Calculations on Ca<sub>4</sub>MgTe<sub>2</sub>S<sub>3</sub> in Imm2 with DFT (PBEsol) (remark: doubtful) yield an effective mass of electrons of 0.44 m_e. Calculations on Zr3Te in Pm-3m with optB88-vdW yield an electronic DOS in a window of about ±0.2 eV centered on the Fermi energy of 1.262 states/eV per atom. With optB86b-vdW+SOC, we obtain for gamma′-trinickel aluminide (ε<sub>biax</sub> = +1.6% in the (001) plane) a net spin moment of 0.16 μB per atom. In experiments on unstrained Ni3Al (Pm-3m), the net moment is 0.0563 μB/atom (at a low temperature). With DFT (r2SCAN), we obtain for InAl<sub>2</sub>N<sub>3</sub> in P-3m1 (uniaxial [11-20] strain of +0.8%) a computed band gap E<sub>g</sub> of 3.14 eV. Calculations on ordered Sc<sub>2</sub>Hf<sub>0.5</sub>Zr<sub>0.5</sub>In in I4/mmm with DFT (PBEsol) yield a computed band gap E<sub>g</sub> of 0.00 eV. Calculations on O1-nickel(IV) oxide in P-3m1 with r²SCAN+D3(BJ) yield a cell length a of 2.780 Å, a c-axis lattice parameter of 4.351 Å, a density of 5.170 g cm⁻³ and a nearest-neighbor distance averaged over all atoms of 1.861 Å. With DFT (r2SCAN), we obtain for AgGa2Ge in P4/mmm (remark: doubtful: it relaxed to a cell whose proportions differ from the given one's by over 8%) an electronic DOS in a window of about ±0.2 eV centered on the Fermi energy of 0.327 states/eV per atom, a mean Fermi velocity ⟨v<sub>F</sub>⟩ of 12.17 10⁵ m/s, a Hill-averaged shear modulus G<sub>H</sub> of 4.41 GPa, a Young's modulus (Voigt–Reuss–Hill average) of 12.96 GPa, an elastic modulus C<sub>11</sub> of 80.32 GPa and an elastic modulus C<sub>12</sub> of 68.87 GPa. Calculations on TlLaTe<sub>2</sub> in R3m with DFT (PBEsol) yield a heat of formation of -1.05 eV per atom. With DFT (LDA), we obtain for Cs<sub>2</sub>MgI<sub>2</sub>Cl<sub>2</sub> in I4/mmm (uniaxial [100] strain of -1.5%) a volume per atom of 33.7 A^3/atom. With HISS, we obtain for HfIn<sub>2</sub>Al in I-4m2 a volume per atom of 20.3 A^3/atom. Calculations on InBiTe<sub>2</sub> in R3m with DFT (r2SCAN) yield a volume per atom of 35.5 A^3/atom. Calculations on Sc<sub>3</sub>O in P6<sub>3</sub>/mcm with DFT (r2SCAN) yield a heat of formation of -1.60 eV per atom. With PET-OMat-S (machine-learned potential), we obtain for NiCu in Pm-3m (remark: without LO-TO splitting) a highest-frequency Γ mode without LO–TO splitting of 264 cm^-1. With DFT (r2SCAN), we obtain for Tl4Au4Se2TeS in Imm2 a volume per atom of 30.0 A^3/atom. Calculations on ZnWN2 in P63mc with BEEF-vdW yield an electronic DOS in a window of about ±0.2 eV centered on the Fermi energy of 0.051 states/eV per atom. With DFT (LDA), we obtain for Li4AgI5 in R3m a hole eff. mass (directional harmonic avg.) of 0.616 m_e.